First-principles data

[revPBE+D3] monoclinic Cu2GeS3 (Cc): unit-cell parameter a = 6.361 Å, cell parameter along the b axis = 11.107 Å, c lattice constant = 6.386 Å, β = 109.09 ° [measured: a = 5.3 Å (on the paper's own axes)]
[LAK] pyrite-type nickel disulphide (Pa3̄, #205): unit-cell parameter a = 5.840 Å [measured: a = 5.676 Å (pyrite)]
[HSE06+D3] hexagonal LuCo₃B₂ (P6/mmm, #191): unit-cell parameter a = 4.973 Å, c lattice constant = 2.931 Å [measured: a = 4.959, c = 3.035 Å (298 K)]
[r2SCAN+D4] monoclinic europium(III) tungstate (C2/c, #15): unit-cell parameter a = 7.646 Å, cell parameter along the b axis = 11.353 Å, c lattice constant = 11.460 Å, β = 109.31 °
[rev-vdW-DF2] orthorhombic Ba₃ThSe₇ (Imm2, #44): unit-cell parameter a = 5.816 Å, cell parameter along the b axis = 12.464 Å, c lattice constant = 9.515 Å
[BLYP] Tl (P63/mmc): unit-cell parameter a = 3.812 Å, c lattice constant = 5.667 Å [measured: a = 3.457, c = 5.525 Å (293 K)]
[revPBE] α-molybdic anhydride (Pnma, #62) (remark: it relaxed far from the starting structure): unit-cell parameter a = 18.856 Å, cell parameter along the b axis = 3.671 Å, c lattice constant = 4.008 Å [measured: a = 3.962, b = 13.86, c = 3.697 Å (alpha, orthorhombic layered, powder, Pbnm setting, diffraction, on the paper's own axes)]
[r2SCAN0] BaCrO4 (Pnma): unit-cell parameter a = 9.052 Å, cell parameter along the b axis = 5.518 Å, c lattice constant = 7.304 Å [measured: a = 9.117, b = 5.526, c = 7.335 Å (powder X-ray diffraction at ambient conditions, on the paper's own axes)]
[vdW-DF3-opt2] tetragonal BaCuTeF (P4/nmm, #129): unit-cell parameter a = 4.414 Å, c lattice constant = 9.252 Å [measured: a = 4.43, c = 9.371 Å (cell quoted from ICSD entry 245624)]
[r2SCANh] α-tellurium(IV) oxide (P4₁2₁2, #92): unit-cell parameter a = 4.825 Å, c lattice constant = 7.711 Å [measured: a = 4.809, c = 7.61 Å (powder X-ray diffraction)]
[optB88-vdW] orthorhombic La₃Ni (Pnma, #62): unit-cell parameter a = 7.125 Å, cell parameter along the b axis = 10.169 Å, c lattice constant = 6.549 Å
[LDA] trigonal CsTa₃O₆(SeO₃)₂ (P3̄m1, #164): unit-cell parameter a = 5.505 Å, c lattice constant = 10.253 Å [measured: a = 5.515, c = 10.571 Å (293 K, diffraction)]
[rVV10] orthorhombic BaLa₂In₂Se₇ (Pbam, #55): unit-cell parameter a = 12.314 Å, cell parameter along the b axis = 13.162 Å, c lattice constant = 4.256 Å
[RPBE] monoclinic silver orthovanadate (C2/c, #15): unit-cell parameter a = 11.642 Å, cell parameter along the b axis = 5.399 Å, c lattice constant = 10.516 Å, β = 119.97 ° [measured: a = 10.188, b = 4.975, c = 10.201 Å (single crystal, 153 K, single-crystal X-ray diffraction, on the paper's own axes)]
[revPBE+D3] B1 lanthanum monosulphide: unit-cell parameter a = 5.793 Å [measured: a = 5.852 Å (fcc)]
[r2SCAN+D4] filled skutterudite CeOs₄P₁₂: unit-cell parameter a = 8.067 Å [measured: a = 8.063 Å (filled skutterudite, LaFe4P12 type)]
[r²SCAN] L12-ordered Mn₃Ir: unit-cell parameter a = 3.817 Å [measured: a = 3.77 Å]
[PBE] Heusler Ni₂HfAl (Fm3̄m, #225): unit-cell parameter a = 6.095 Å [measured: a = 6.081 Å (Cu2MnAl type)]
[PBE] PbCl2-type ThS2 (Pnma): unit-cell parameter a = 7.283 Å, cell parameter along the b axis = 4.302 Å, c lattice constant = 8.656 Å [measured: a = 7.267, b = 4.273, c = 8.615 Å (diffraction, on the paper's own axes)]
[optB88-vdW] Heusler Co2FeGe (Fm-3m): unit-cell parameter a = 5.728 Å [measured: a = 5.738 Å]
[B3LYP] chalcopyrite zinc tin diphosphide (I4̄2d, #122): unit-cell parameter a = 5.752 Å, c lattice constant = 11.500 Å [measured: a = 5.65, c = 11.3 Å (chalcopyrite, 298 K)]
[vdW-DF-cx] HfB2O5 (P21/c): unit-cell parameter a = 4.380 Å, cell parameter along the b axis = 6.914 Å, c lattice constant = 8.981 Å, β = 90.77 ° [measured: a = 4.385, b = 6.906, c = 8.976 Å (X-ray diffraction, on the paper's own axes)]
[AM05] tetragonal HfAg (P4/nmm, #129): unit-cell parameter a = 3.393 Å, c lattice constant = 6.521 Å
[SCAN] trigonal CaMg₂Bi₂ (P3̄m1, #164): unit-cell parameter a = 4.745 Å, c lattice constant = 7.646 Å [measured: a = 4.724 Å (trigonal CaAl2Si2-type, 300 K, powder XRD)]